C24H12B2N4O4 (P-1): calculated and measured properties

### Volume
| source | value | notes |
|---|---|---|
| experiment | 11.24 Å³/atom | 173 K, diffraction |
| r2SCAN+rVV10 | 10.54 Å³/atom | calculated |